At the MACE-MPA-0 (machine-learned potential) level, Ca5OS4 (space group I4/mmm) shows an elastic stiffness c44 of 32.89 GPa.
According to MACE-MPA-0 (machine-learned potential), AlGaIn5N7 (space group R3m) has an elastic stiffness c44 of 45.72 GPa.
At the MACE-MPA-0 (machine-learned potential) level, FeNiSmSn2 (space group I-4m2) shows an elastic stiffness c44 of 5.53 GPa, a νH of 0.423, a longitudinal sound velocity vl (polycrystalline) of 3.402 km/s, a S-wave velocity of the polycrystalline material of 1.242 km/s and an elastic Debye temperature θD of 153.2 K.
According to CHGNet 0.3.0 (machine-learned potential), MgO3Zn2 (space group P3m1) has an elastic stiffness c44 of 23.95 GPa, a νH of 0.377, a longitudinal sound velocity vl (polycrystalline) of 5.812 km/s, a S-wave velocity of the polycrystalline material of 2.587 km/s and an elastic Debye temperature θD of 375.8 K.
According to MACE-MPA-0 (machine-learned potential), RhY2Zn (space group P4/mmm) has an elastic stiffness c44 of 32.15 GPa, a νH of 0.313, a longitudinal sound velocity vl (polycrystalline) of 4.324 km/s, a S-wave velocity of the polycrystalline material of 2.257 km/s and an elastic Debye temperature θD of 270.2 K.
At the SevenNet-l3i5 (machine-learned potential) level, Al2AsSb (space group R3m) shows an elastic stiffness c44 of 20.91 GPa.
At the GFN1-xTB (tight binding) level, GeIn6N8Zn (space group P3m1) shows an elastic stiffness c44 of 22.59 GPa.
At the PET-OMAD-S (machine-learned potential) level, PtCdAl2 (space group P-3m1) shows an elastic stiffness c44 of 5.61 GPa and a νH of 0.333.
According to SevenNet-l3i5 (machine-learned potential), LuO3Y (space group P3m1) has an elastic stiffness c44 of 75.41 GPa, a νH of 0.387, a longitudinal sound velocity vl (polycrystalline) of 4.970 km/s, a S-wave velocity of the polycrystalline material of 2.133 km/s and an elastic Debye temperature θD of 302.6 K.
At the SevenNet-0 (machine-learned potential) level, MoN2Ti (space group R-3m) shows an elastic stiffness c44 of 139.7 GPa, a νH of 0.400, a longitudinal sound velocity vl (polycrystalline) of 8.647 km/s, a S-wave velocity of the polycrystalline material of 3.525 km/s and an elastic Debye temperature θD of 559.0 K.
According to MACE-MPA-0 (machine-learned potential), AlBi2O6Ti (space group P4/mmm) has an elastic stiffness c44 of 92.97 GPa, a νH of 0.289, a longitudinal sound velocity vl (polycrystalline) of 5.630 km/s, a S-wave velocity of the polycrystalline material of 3.065 km/s and an elastic Debye temperature θD of 447.6 K.
At the EAM (force field) level, AgCo4Cu3 (space group I4/mmm) shows an elastic stiffness c44 of 72.18 GPa and a νH of 0.345.
According to PET-OMAD-S (machine-learned potential), C3NbTaW (space group P3m1) has an elastic stiffness c44 of 185.6 GPa, a νH of 0.311, a longitudinal sound velocity vl (polycrystalline) of 6.206 km/s, a S-wave velocity of the polycrystalline material of 3.253 km/s and an elastic Debye temperature θD of 490.9 K.
At the DFT (r2SCAN) level, AlTa (space group P4/mmm) shows an elastic stiffness c44 of 120.4 GPa, a Hill-averaged shear modulus GH of 48.93 GPa, a VRH Young's modulus of 133.7 GPa, a νH of 0.366, a longitudinal sound velocity vl (polycrystalline) of 4.723 km/s and a S-wave velocity of the polycrystalline material of 2.171 km/s.
According to DFT-PBE, Mn (space group Fm-3m) (remark: doubtful) has an elastic stiffness c44 of 177.7 GPa, a νH of 0.295, a longitudinal sound velocity vl (polycrystalline) of 7.419 km/s, a S-wave velocity of the polycrystalline material of 4.003 km/s and an elastic Debye temperature θD of 601.6 K. In experiments on Mn (A12, I-43m), the transverse speed of sound is 3280 m/s. In experiments on Mn (I-43m), the longitudinal speed of sound is 5.56 km/s (298 K). In experiments on Mn (cubic), the Debye temperature is 410 K (293 K, calorimetric). In experiments on Mn (α, complex cubic, I-43m), the Poisson's ratio is 0.24.
At the DFT-PBEsol level, MgHg4S5 (space group I-4m2) (on the lattice of CdHg4S5) shows an elastic stiffness c44 of 25.37 GPa, a νH of 0.359, a longitudinal sound velocity vl (polycrystalline) of 3.439 km/s, a S-wave velocity of the polycrystalline material of 1.611 km/s and an elastic Debye temperature θD of 184.1 K.
At the DFT (LDA) level, NTi (lattice fixed to that of ZrN) shows an elastic stiffness c44 of 130.8 GPa, a νH of 0.126, a longitudinal sound velocity vl (polycrystalline) of 6.938 km/s, a S-wave velocity of the polycrystalline material of 4.540 km/s and an elastic Debye temperature θD of 653.8 K. In the lab, unstrained NTi (B1, Fm-3m) shows a Debye temperature of 636 K (calorimetric, computed per mole of metal atoms, not per mole of all atoms, low-temperature specific heat). In the lab, unstrained NTi (cubic, Fm-3m) shows a Poisson's ratio of 0.19.
At the MACE-MPA-0 (machine-learned potential) level, AgCo2Ni (space group R3m) shows an elastic stiffness c44 of 50.80 GPa, a νH of 0.314, a longitudinal sound velocity vl (polycrystalline) of 5.122 km/s, a S-wave velocity of the polycrystalline material of 2.670 km/s and an elastic Debye temperature θD of 379.7 K.
According to EAM (force field), CuTi (space group R-3m) (remark: doubtful: it relaxed to a cell whose proportions differ from the given one's by over 8%) has an elastic stiffness c44 of 32.53 GPa.
According to MACE-MPA-0 (machine-learned potential), C2Fe3Ga2Nb3 (space group P-4m2) has an elastic stiffness c44 of 55.72 GPa.
At the MACE-MPA-0 (machine-learned potential) level, MoN2Nb (space group P321) shows an elastic stiffness c44 of 64.05 GPa.
According to PET-OMat-S (machine-learned potential), AgCd3CoPt3 (space group P4mm) has an elastic stiffness c44 of 44.40 GPa.
According to SevenNet-l3i5 (machine-learned potential), BBe2H2KO3 (space group R32) has an elastic stiffness c44 of 16.52 GPa, a νH of 0.243, a longitudinal sound velocity vl (polycrystalline) of 7.722 km/s, a S-wave velocity of the polycrystalline material of 4.498 km/s and an elastic Debye temperature θD of 643.7 K.
At the MACE-MPA-0+D3(BJ) (machine-learned potential) level, LaO6Pb2Ta (space group R-3) shows an elastic stiffness c44 of 41.45 GPa.
At the PBE+D3(BJ) level, GeSSe (space group P3m1) shows an elastic stiffness c44 of 11.00 GPa.
At the MACE-MPA-0 (machine-learned potential) level, CrN2Nb (space group P-6m2) shows an elastic stiffness c44 of 92.67 GPa.
At the PET-OMat-S+D3(BJ) (machine-learned potential) level, B2AsSb (space group P3m1) shows an elastic stiffness c44 of 82.22 GPa, a νH of 0.173, a Vickers hardness HV from an empirical formula of 14.63 GPa, a longitudinal sound velocity vl (polycrystalline) of 6.527 km/s, a S-wave velocity of the polycrystalline material of 4.105 km/s and an elastic Debye temperature θD of 536.6 K.
At the PET-OMat-S (machine-learned potential) level, NbW2CN2 (space group P3m1) shows an elastic stiffness c44 of 10.75 GPa and a νH of 0.440.
At the SevenNet-0 (machine-learned potential) level, CSi (space group P3m1) shows an elastic stiffness c44 of 106.6 GPa, a νH of 0.254, a Vickers hardness HV from an empirical formula of 18.37 GPa, a longitudinal sound velocity vl (polycrystalline) of 10.78 km/s, a S-wave velocity of the polycrystalline material of 6.193 km/s and an elastic Debye temperature θD of 935.3 K. Experimentally, CSi (3C, F-43m) has a Debye temperature of 1200 K (quoted as acoustic-phonon Debye temperature, approximate). Experimentally, CSi (alpha, P63mc) has a Knoop hardness of 2480 kgf/mm² (abrasive grade, about 98% CSi). Experimentally, CSi (phase not stated) has a Poisson's ratio of 0.19 (ceramic, sintered), a longitudinal speed of sound of 12000 m/s, or 12 km/s (ceramic, sintered) and a transverse speed of sound of 7.27 km/s (approximate).
According to PET-MAD-S 1.6 (machine-learned potential), Cd2HgSe3 (space group P3m1) has an elastic stiffness c44 of 12.32 GPa, a νH of 0.363, a longitudinal sound velocity vl (polycrystalline) of 3.257 km/s, a S-wave velocity of the polycrystalline material of 1.508 km/s and an elastic Debye temperature θD of 164.3 K.
According to DFT-PBEsol, rock-salt LaS (space group Fm-3m) has an elastic stiffness c44 of 19.68 GPa, a νH of 0.309, a longitudinal sound velocity vl (polycrystalline) of 5.025 km/s, a S-wave velocity of the polycrystalline material of 2.642 km/s and an elastic Debye temperature θD of 301.5 K. In the lab, it shows a Debye temperature of 276 K (calorimetric, low-temperature specific heat).
At the PET-MAD-S 1.6 (machine-learned potential) level, CN3Nb2Sc2 (space group R-3m) shows an elastic stiffness c44 of 147.6 GPa.